Calculated properties

- AgLi2CuS2 (space group P-6m2, no. 187): SevenNet-0 (machine-learned potential) (remark: without LO-TO splitting) ω_max(Γ) 303 1/cm
- LiCoOSe (space group R3m, no. 160): PBE+U softest optical mode frequency at q = 0 (negative if unstable) 197.3 1/cm
- rutile HfO2 (space group P42/mnm): LDA (remark: without LO-TO splitting) ω_max(Γ) 816 1/cm [measured: HfO2 (P21/c): highest zone-centre phonon = 773 cm⁻¹ (Raman scattering)]
- Tl3AsSe3 (space group R3m, no. 160), +1% biaxial strain in the (10-10) plane: GGA-PBE (remark: doubtful) directionally averaged hole effective mass (harmonic mean) 0.519 mₑ
- Bi2FeAlO6 (space group R3, no. 146): MACE-MPA-0 (machine-learned potential) (remark: not the ground state) V/N 12.4 Å^3/atom
- Cs4RhAuC4 (space group P-3m1, no. 164): HSE06@PBE computed bandgap energy 1.59 eV
- Mn3Co6Al2Sb (space group P-3m1, no. 164): GGA-PBE near-Fermi-level density of states (DOS, window half-width ≈ 0.4 eV) 0.459 states/eV per atom, maximum atom-resolved spin moment 2.935 μ_B
- Cd7S5Se2 (space group R3m), +1% uniaxial strain along [1-100]: Stillinger-Weber (force field) V/N 25.8 Å^3/atom
- In4AlBAs6 (space group P3m1, no. 156): GGA-PBEsol volumetric mass density 5.267 g/cm^3, average nearest-neighbour interatomic distance 2.465 Å, lattice parameter along the a axis 4.098 Å, c 20.52 Å, mean first-shell distance at the As site 2.582 Å
- CuLi2Sb (space group Fm-3m), on the lattice of NaLi2Sb: PBE+D4 net spin moment 0.00 μ_B/atom
- Hf3Al3C5 (space group P6_3/mmc, no. 194), +0.5% biaxial strain in the (0001) plane: GGA-PBE strain component in the direction normal to (0001) -0.250 %
- PbZnTe2 (space group I4/mcm), at 4 GPa: GGA-PBE V/N 26.6 Å^3/atom